wurtzite BP (space group P63mc) by WC -> computed energy band gap 0.86 eV; vs lab value: BP (F-43m): band gap 2.02 eV
fcc Pb by DFT-r2SCAN (remark: doubtful) -> density of states within about 0.4 eV of the Fermi energy 0.469 states/eV per atom
C49 TiSi2 (space group Cmcm) by vdW-DF-cx -> volume per atom 14.2 Å³ per atom; vs lab value: TiSi2 (Fddd): volume 14.14 Å³/atom (diffraction)
hcp Lu, P = 8 GPa by DFT-r2SCAN (remark: doubtful) -> average electron speed at the Fermi level 3.538 10⁵ m/s